Calculated properties

tetragonal ordered In$_{0.25}$Ga$_{0.5}$Al$_{0.25}$As [P-4m2, No. 115] was studied in GFN1-xTB (tight binding) (remark: without LO-TO splitting), where its highest-frequency Γ mode without LO–TO splitting equals 329 1/cm.

Within DFT-PBE, trigonal ordered InP$_{0.5}$Sb$_{0.5}$ [P3m1, No. 156] (remark: without LO-TO splitting) is found to have a highest-frequency Γ mode without LO–TO splitting of 283 1/cm.

tetragonal ordered K$_{0.5}$Na$_{0.5}$LiSe [P4mm, No. 99] ((001) plane strained biaxially by -2%) was studied in DFT-PBE (remark: without LO-TO splitting), where its highest-frequency Γ mode without LO–TO splitting equals 388 1/cm.

trigonal YAlN$_2$ [P3m1, No. 156] was studied in SevenNet-0 (machine-learned potential) (remark: without LO-TO splitting), where its highest-frequency Γ mode without LO–TO splitting equals 667 1/cm.

Mg2Cd2S3Se [Cmmm] (+1% biaxial strain in the (010) plane) was studied in DFT-PBE (remark: without LO-TO splitting), where its highest-frequency Γ mode without LO–TO splitting equals 275 1/cm.

Within PET-MAD-S 1.6 (machine-learned potential), tetragonal CSi$_5$ [I-4m2, No. 119] (remark: without LO-TO splitting) is found to have a highest-frequency Γ mode without LO–TO splitting of 622 1/cm.

tetragonal Li$_2$ClF [P4/mmm, No. 123] (+1.5% [100] uniaxial strain) was studied in PET-OMAD-S (machine-learned potential) (remark: without LO-TO splitting), where its highest-frequency Γ mode without LO–TO splitting equals 516 1/cm.

Within PET-OMAD-S (machine-learned potential), cubic Mg$_2$Sn (+1.5% [001]/[110] shear strain) (remark: without LO-TO splitting) is found to have a highest-frequency Γ mode without LO–TO splitting of 212 1/cm. Measurements on unstrained Mg2Sn (antifluorite, Fm-3m) find a highest zone-centre phonon of 221 cm⁻¹ (ceramic, 300 K, Raman spectroscopy).